As₄In₅Sb [R3m], at 1.5 GPa by vdW-DF-C09 => atomic volume 29.3 Å3/atom
BrIPb [R3̄m], +1% biaxial strain in the (0001) plane by rVV10 => atomic volume 39.4 Å3/atom
NbTa₄W [C2/m], -1.6% biaxial strain in the (010) plane by DFT (PBEsol) => atomic volume 17.0 Å3/atom
1T-Se₂Sn by r²SCAN+D3(BJ) => atomic volume 26.3 Å3/atom [experimental value: volume = 25.74 Å³/atom (diffraction)]
BrClNa₂ [P4/nmm], 2 + 2 superlattice by DFT (r2SCAN) => atomic volume 24.0 Å3/atom
O₄SiTi [Cmmm], at 20 GPa by DFT (r2SCAN) => atomic volume 8.5 Å3/atom
Cu2CdSnSeTe3 [Cm], -3% uniaxial strain along [010] by HISS => atomic volume 28.3 Å3/atom
AgCdLaSb₂ [P3m1] by SCAN+rVV10 => atomic volume 27.8 Å3/atom
GeMgP₂ [I4̄2d], +1% biaxial strain in the (100) plane by HISS+SOC => atomic volume 22.0 Å3/atom
AuI₄K₅ [C2/m] by r²SCAN+rVV10 => atomic volume 41.5 Å3/atom
TiZn₂Zr [P4/mmm] by DFT (PBEsol) => atomic volume 16.3 Å3/atom
La₂LiNbO₆ [P2₁/c], -1% biaxial strain in the (001) plane by DFT (PBEsol) => atomic volume 12.5 Å3/atom
GeLi₂PbS₄ [I4̄2m] by DFT (LDA) => atomic volume 19.8 Å3/atom
CsZnTlH4 [I4mm] by DFT (PBEsol) => atomic volume 16.4 Å3/atom
C₂InPdTi₄ [P6̄m2] by PET-OMAD-S (machine-learned potential) => atomic volume 13.7 Å3/atom
KNaTe₂Zn [I4̄m2] by r²SCAN+D3(BJ)-ATM => atomic volume 30.7 Å3/atom
Li2AgSn [Fm-3m] by SCAN => atomic volume 16.7 Å3/atom [experimental value: volume = 17.68 Å³/atom (diffraction)]
Ti6CuRu2Zn3 [Cmmm] by r²SCAN+rVV10 => atomic volume 14.7 Å3/atom
Br₂Fr₂K₂O [I4/mmm] by PET-MAD-S 1.6 (machine-learned potential) => atomic volume 37.6 Å3/atom
GeSi₃WZr₃ [Pm] by DFT (r2SCAN) => atomic volume 16.9 Å3/atom
CsRb3H4Po4 [Imm2] by PET-MAD-S 1.6 (machine-learned potential) => atomic volume 34.9 Å3/atom
Sr3FeCu2O6 [C2/m] by HSE12s (remark: doubtful) => atomic volume 13.3 Å3/atom
Pt₂S₈Se₂Sn₃ [P3m1], -1% uniaxial strain along [11-20] by r²SCAN+D3(BJ) => atomic volume 21.8 Å3/atom
AuIrTi₄ [P4/mmm] by PET-OMat-S (machine-learned potential) => atomic volume 16.4 Å3/atom